Calculated properties

compound & symmetry & system & method & remark & result & observed \\
\hline
C15 ZrCo2 & Fd-3m & -1.6% uniaxial strain along [001] & LDA & - & density of states within about 0.2 eV of the Fermi level 1.167 states/eV per atom; energy relative to the unstrained cell 2.261 meV/atom; uniaxial stress, positive in tension -3.509 GPa & - \\
GePb10C & P3m1 & - & PBEsol & - & volume 35.5 Å³/atom & - \\
B$_{2}$NP & P$\bar{4}$m2, no. 115 & at 8 GPa & HSE06 & without LO-TO splitting & highest zone-center phonon frequency 984 cm-1 & - \\
Hf$_{2}$SnSiO$_{8}$ & Cmm2, no. 35 & - & r2SCAN & - & volume 11.1 Å³/atom & - \\
AgInRuH6 & P312 & - & MACE-MPA-0 (machine-learned potential) & doubtful: the cell is unstable against strain in DFT & elastic constant C11 158.5 GPa; elastic constant C12 107.6 GPa; elastic constant C13 27.12 GPa; elastic constant C33 80.42 GPa; elastic constant C44 -5.92 GPa & - \\
ordered Ta$_{0.5}$Nb$_{0.5}$Bi & Pmm2, no. 25 & +2% biaxial strain in the (010) plane & N12 & - & mean in-plane stress, positive in tension 2.150 GPa & - \\
WTi$_{2}$Si$_{6}$ & C222, no. 21 & - & HSE06 & - & density of states within about 0.2 eV of the Fermi level 0.195 states/eV per atom & - \\
ZrWGe$_{2}$Si$_{2}$ & P4mm, no. 99 & - & PBEsol & - & lowest optical phonon at the zone centre (negative if imaginary) 129.3 cm⁻¹; resistivity from phonons at 300 K (in the basal plane) 20.90 μΩ cm; resistivity from phonons at 300 K (along c) 35.16 μΩ cm; electron-phonon coupling constant λ 0.506; electrons' mean free path at 300 K 8.813 nm & - \\
VRh & Pm-3m & on the lattice of VCo & LDA & - & density of states within about 0.2 eV of the Fermi level 1.878 states/eV per atom; mean Fermi velocity 3.109 10⁵ m/s; spin polarisation near the Fermi level 7.89 %; largest spin moment on one atom 0.594 μB & - \\
Ta$_{3}$Mo$_{5}$ & Cmmm, no. 65 & - & r2SCAN & - & density of states within about 0.2 eV of the Fermi level 0.489 states/eV per atom & - \\
VSn$_{2}$S$_{3}$Se$_{3}$ & R3, no. 146 & - & LDA & doubtful: it includes the strain energy of another functional's geometry & formation energy -0.51 eV/atom & - \\
Ge7S5Se2 & R-3m & - & PBEsol & - & formation energy -0.27 eV/atom & - \\
Ru3As7P5 & P1 & +3% uniaxial strain along [010] & PBEsol & - & volume 17.5 Å³/atom & - \\
HgPb$_{3}$SnTe$_{5}$ & R3m, rhombohedral & - & rev-vdW-DF2 & - & volume 34.1 Å³/atom & - \\
LiNi & R$\bar{3}$m, no. 166 & on the lattice of MgNi & r2SCAN & - & mean distance to the nearest neighbour 2.585 Å; mean distance from the Li site to its first shell of neighbours 2.863 Å & - \\
MgPb$_{4}$S$_{5}$ & R3m, no. 160 & - & B1WC & - & calculated smallest direct gap 2.009 eV & - \\
Ca$_{2}$Ir$_{2}$ZnSi & P4mm, no. 99 & - & revTPSS & - & calculated band gap 0.00 eV & - \\
ordered InP$_{0.5}$Sb$_{0.5}$ & I$\bar{4}$2d, no. 122 & - & r2SCAN & - & volume 30.1 Å³/atom & - \\
ordered Sn$_{0.4}$Si$_{0.4}$Ge$_{0.2}$ & R3m, no. 160 & - & PET-OMat-S (machine-learned potential) & - & bulk modulus 53 GPa & - \\
KAlO$_{2}$ & Pna2$_{1}$, no. 33 & on the lattice of AgAlO2 & r2SCAN & without LO-TO splitting & highest zone-center phonon frequency 1093 cm-1 & - \\
BaSrInRh$_{3}$O$_{8}$ & R3m, no. 160 & - & r2SCAN & - & volume 14.8 Å³/atom & - \\
Cs$_{2}$NaIrCl$_{6}$ & Fm$\bar{3}$m, no. 225 & -0.8% uniaxial strain along [110] & PBEsol & - & lowest optical phonon at the zone centre (negative if imaginary) 47.00 cm⁻¹; mean electronic relative permittivity 3.352; long-wavelength refractive index (mean over directions) 1.831 & - \\
K2CdGeS4 & C2 & on the lattice of K2CdSnS4 & HSE06 & - & calculated smallest direct gap 3.256 eV & - \\
TiPtAu & P4/nmm, no. 129 & - & SG4 & - & density of states within about 0.2 eV of the Fermi level 0.420 states/eV per atom & - \\
ScBiO$_{3}$ & Cc, no. 9 & +3% biaxial strain in the (100) plane, other dimensions held & PBEsol & - & calculated band gap 2.83 eV & - \\
ZrPd$_{2}$O$_{6}$ & P$\bar{3}$1m, no. 162 & - & r2SCAN & - & volume 11.3 Å³/atom & - \\
SrZnO$_{2}$ & Pnma, no. 62 & at 8 GPa & rev-vdW-DF2 & - & calculated smallest direct gap 2.372 eV & SrZnO2 (Pnma): band gap = 3.95 eV (nanostructure, optical absorption edge) \\
Y$_{4}$BiP$_{2}$Se & P2/m, no. 10 & - & r2SCAN & without LO-TO splitting & highest zone-center phonon frequency 295 cm-1 & - \\
Na$_{2}$GeTeO$_{6}$ & R$\bar{3}$, no. 148 & - & CAM-B3LYP+SOC & - & calculated smallest direct gap 5.662 eV; shear modulus (Hill average) 96.59 GPa; Young's modulus (Hill average) 247.3 GPa; elastic constant C11 356.7 GPa; elastic constant C12 123.4 GPa; elastic constant C13 99.27 GPa & - \\
TiCuGaAl & Pmmm & - & MS1 & - & density of states within about 0.2 eV of the Fermi level 0.432 states/eV per atom; mean Fermi velocity 4.839 10⁵ m/s & - \\
TiIrGe & P$\bar{6}$m2, no. 187 & +0.75% uniaxial strain along [0001] & PET-OMat-S (machine-learned potential) & - & volume 15.4 Å³/atom & - \\
BaSbAsO$_{6}$ & P312, no. 149 & - & PET-OMAD-S+D3(BJ) (machine-learned potential) & - & elastic constant C44 40.40 GPa; Poisson's ratio (Hill average) 0.305; longitudinal speed of sound in a polycrystal 5.514 km/s; transverse speed of sound in a polycrystal 2.919 km/s; elastic Debye temperature 398.0 K & - \\